Within PET-MAD, harmonic (on a structure that the potential relaxed and DFT didn't), I4O10 [P-1] is found to have a lowest optical phonon at Γ (negative if imaginary) by a learned potential of 56 cm⁻¹, a highest phonon at Γ without the LO shift by a learned potential of 859 cm⁻¹, a lowest phonon among the waves that double the cell (negative if imaginary) by a learned potential of 14 cm⁻¹ and a top of the phonon spectrum by a learned potential of 876 cm⁻¹. Experimentally, I4O10 (P21/c) has a highest zone-centre phonon of 834 cm⁻¹ (Raman spectroscopy).
Within DFT (PBE), CaClF [Pnma] is found to have a density of 2.46 g/cm³ and a cohesive energy of 4.65 eV/atom.
antiperovskite Na3HTe was studied in HSE06 hybrid DFT, where its calculated least direct gap equals 3.74 eV.
Within r2SCAN meta-GGA, BaSeS [P4/mbm] is found to have a volume of 29.7 Å³ per atom.